First-principles data

According to HSE06, GaSb in P42/mnm has an atomic volume of 30.6 Å³ per atom.
At the PET-OMat-S (machine-learned potential) level, TiMnRhPb in F-43m, #216 shows an atomic volume of 15.7 Å³ per atom.
According to r2SCAN, NbIr2Pt in P4/mmm has an atomic volume of 15.1 Å³ per atom.
According to PBEsol, BaBi2S6 in P-31m has an atomic volume of 29.2 Å³ per atom.
According to r2SCAN+SOC, TaTiMo2P4 in Amm2, #38 has an atomic volume of 14.9 Å³ per atom.
At the r2SCAN level, SrMg2H6 in P4/mmm, #123 shows an atomic volume of 12.7 Å³ per atom.
According to PBEsol, Nb3WMo4 in P4/mmm, #123 has an atomic volume of 16.1 Å³ per atom.
At the LDA level, Hf3SSe3Te2 in P3m1, #156 shows an atomic volume of 24.3 Å³ per atom.
At the PBEsol level, InAl3AsSb3 in Cm, #8 shows an atomic volume of 28.7 Å³ per atom.
According to HSE06, Cs2ZrCl6 in P-3m1, #164 has an atomic volume of 33.0 Å³ per atom. In experiments on Cs2ZrCl6 (Fm-3m), the volume is 31.50 Å³/atom (diffraction).
According to MS1, geikielite (MgTiO3) (uniaxial strain ∥ [0001]: -3%) has an atomic volume of 10.2 Å³ per atom. When unstrained MgTiO3 (R-3) is measured, the volume is 10.26 Å³/atom (diffraction).
At the r2SCAN level, delta-AuSn in P6_3/mmc, #194 (uniaxial strain ∥ [11-20]: +1%) (remark: doubtful: the k-mesh, or the interpolation on it, may be too coarse) shows an atomic volume of 23.0 Å³ per atom. When unstrained AuSn (P63/mmc) is measured, the volume is 22.35 Å³/atom (diffraction).
According to PBEsol, NiAlCu2 in I-4m2, #119 has an atomic volume of 11.6 Å³ per atom.
According to PBEsol, InScAl3N5 in R3m, #160 has an atomic volume of 12.2 Å³ per atom.
At the SG4 level, rock-salt HfN shows an atomic volume of 11.3 Å³ per atom. Experimentally, it has a volume of 11.53 Å³/atom (diffraction).
At the r2SCAN level, PdNiF6 in R-3 shows an atomic volume of 11.6 Å³ per atom.